Calculated properties

When HfPtIn (F-43m) is calculated with r2SCAN, the calculated band gap is 0.00 eV.
We ran r²SCAN+rVV10 on triclinic Bi2CoTe5 (P1) (remark: the magnetic order is undecided) and found that its magnetic moment is 0.04 μB per atom.
We ran r2SCAN on tetragonal CaCuMgVSe4 (P4/nmm) and found that its formation energy is -1.12 eV per atom.
We ran r2SCAN on a (110)-oriented tetragonal Fe3Ge surface (I4/mmm) and found that its surface energy is 1.94 J/m².
We ran r²SCAN+U on orthorhombic SrTiO2 (Cmcm) and found that its largest atomic moment is 0.87 μB, its magnetisation is 0.00 T and its lead of parallel spins over the best other order is -69 meV per magnetic atom.
When a (10-14)-oriented rhombohedral CoB surface (R-3m) (NSP calculation) is calculated with r2SCAN, the work function is 5.21 eV.
When cubic Mn3SnC (Pm-3m) is calculated with r2SCAN, the largest atomic moment is 3.04 μB, the magnetisation is 0.00 T, the size of the spin polarisation at Fermi level is 0.00 % and the lead of parallel spins over the best other order is -86 meV per magnetic atom. In experiments on it, the ordered moment is 2.5 μB (cubic antiperovskite, for Mn, 6 K, neutron powder diffraction) and the saturation moment per atom is 0.234 μB (cubic antiperovskite, powder, 5 K, SQUID magnetization).
When hexagonal LiZr6TiB16 (P6/mmm) is calculated with r2SCAN, the density is 5.38 g/cm³, the energy above competing phases is 51 meV/atom, the cohesive energy is 6.73 eV/atom and the states at Fermi level is 0.13 per eV per atom.